[r²SCAN] DyAsTe [Pnma]: average volume per atom = 25 Å3/atom [experimental value: volume 24.71 Å³/atom (153 K, diffraction)]
[r2SCAN+rVV10] Gd2In [P63/mmc]: average volume per atom = 28 Å3/atom [experimental value: volume 28.57 Å³/atom (diffraction)]